| compound | space group | system | method | remark | result | expt. |
|---|---|---|---|---|---|---|
| NbSi8TiV2 | Pmm2, no. 25 | -1% biaxial strain in the (001) plane | PBEsol | - | density of states within about 0.4 eV of the Fermi level 0.510 states/eV per atom | - |
| In4Ga2PNAs4 | C222 | - | PBE | - | energy of formation -0.15 eV per atom | - |
| Al2O6Zn3 | R3m, no. 160 | - | PBE | - | mean electron mass 0.30 electron masses | - |
| O3Pb2 | P21/c, no. 14 | +3.6% uniaxial strain along [100], other dimensions held | PBE | - | hole mass (harmonic mean over directions) 2.436 m_e; energy relative to the unstrained cell 8.599 meV/atom; uniaxial stress, positive in tension 4.413 GPa | - |
| CHf2Ta | Imm2, no. 44 | - | r²SCAN | - | computed band gap 0.00 eV | - |
| ZrHfCN | R3m | - | RPBE | doubtful: it includes the strain energy of another functional's geometry | energy of formation -1.40 eV per atom | - |
| ScInO3 | R3c | -1.5% biaxial strain in the (10-10) plane | TPSS | - | computed band gap 3.05 eV | - |
| InAl2N3 | Cc | - | PBEsol | - | mean electron mass 0.23 electron masses | - |
| C8Si5Zr3 | P-4, no. 81 | +0.5% biaxial strain in the (100) plane | HSE06@PBE | - | computed band gap 1.15 eV | - |
| Se3Zr | P21/m, no. 11 | +2% uniaxial strain along [010], other dimensions held | r²SCAN+D3(BJ) | - | mean distance to the nearest neighbour 2.545 Å; shortest distance from Se to its first shell of neighbours 2.343 Å; longest distance from Se to its first shell of neighbours 2.887 Å | - |
| B6Co21Ga2 | Fm-3m, no. 225 | - | PBE | - | lattice constant a 10.45 Å | - |
| ordered Hf0.5Ti0.5O2 | I41md, no. 109 | +2.25% biaxial strain in the (001) plane, other dimensions held | TPSS | doubtful | mean electron mass 1.44 electron masses | - |
| BaCaHf2O6 | P4/mmm, no. 123 | - | PBEsol | - | volume 13.9 Å³ per atom | - |
| FeSi-type RuSi | P213 | - | SevenNet-l3i5 (machine-learned potential) | - | lowest optical phonon at the zone centre (negative if imaginary) 123.1 cm⁻¹ | - |
| BaSnF4 | R-3m | - | HSE06@PBE | - | computed smallest direct gap 5.084 eV | - |
| Ga2InN3 | R3 | +1.6% uniaxial strain along [0001], other dimensions held | r²SCAN | - | hole mass (harmonic mean over directions) 0.317 m_e; energy relative to the unstrained cell 3.157 meV/atom; uniaxial stress, positive in tension 5.125 GPa | - |
| Ge2MgO6Zn | R3, no. 146 | - | SevenNet-l3i5 (machine-learned potential) | - | lowest optical phonon at the zone centre (negative if imaginary) 122.4 cm⁻¹ | - |
| CuTh2 | I4/mcm, no. 140 | - | PBEsol | - | computed band gap 0.00 eV | band gap 0 eV (a metal, no gap) |
| Ag3Co3Sn2 | P4mm, no. 99 | - | SevenNet-0 (machine-learned potential) | - | energy of formation 0.09 eV per atom | - |
| As3W2 | C2/m, no. 12 | - | PBEsol | - | lattice constant a 13.31 Å; lattice constant b 3.260 Å; lattice constant c 9.570 Å; density 11.51 g/cm³; mean distance to the nearest neighbour 2.517 Å; β of the conventional cell 124.5 ° | a = 13.322, b = 3.277, c = 9.593 Å (295 K, powder XRD, on the paper's own axes) |
| MoS2Se2Ta | P-6m2, no. 187 | +1.2% biaxial strain in the (0001) plane | PBE+D3(BJ) | without LO-TO splitting | top optical phonon 387 cm⁻¹ | - |
| InS | - | free-standing 2D crystal | PBEsol | - | lowest optical phonon at the zone centre (negative if imaginary) 42.15 cm⁻¹ | - |
| MoTe2 | P21/m | -0.5% uniaxial strain along [010] | r²SCAN+D3(BJ) | - | density of states within about 0.4 eV of the Fermi level 0.300 states/eV per atom; energy relative to the unstrained cell 0.131 meV/atom; uniaxial stress, positive in tension -0.376 GPa | - |
| LiNbO3-type MgO3Si | - | -1.6% uniaxial strain along [1-100] | PBEsol | - | mean transverse strain 0.419 % | - |
| alpha-quartz O2Si | P3221, no. 154 | - | PBE | - | volume 13.4 Å³ per atom | volume 12.56 Å³/atom (diffraction) |
| HfLi2O6W | C2, no. 5 | -1.6% uniaxial strain along [001] | HSE06@PBE | - | computed band gap 5.20 eV | - |
| MoO8Si3 | P-4m2, no. 115 | at 12 GPa | RPBE | - | volume 9.5 Å³ per atom | - |
| GaO6Pb2V | Pmm2, no. 25 | - | PBEsol | doubtful | mean electron mass 1.61 electron masses | - |
| Ga2AlBAs4 | P3m1 | -3% uniaxial strain along [1-100] | PET-OMAD-S (machine-learned potential) | - | lowest optical phonon at the zone centre (negative if imaginary) 45.88 cm⁻¹ | - |
| rutile GeO2 | P42/mnm | started as Pnnm | HSE06@PBE | - | computed band gap 2.96 eV | band gap 4.68 eV (rutile, 10 K, optical absorption) |
| Pb2S2SeSn2Te | Pmm2, no. 25 | - | r²SCAN | - | computed band gap 0.00 eV | - |
| BiLiO6Zr2 | R3, no. 146 | - | AM05 | - | computed band gap 3.15 eV | - |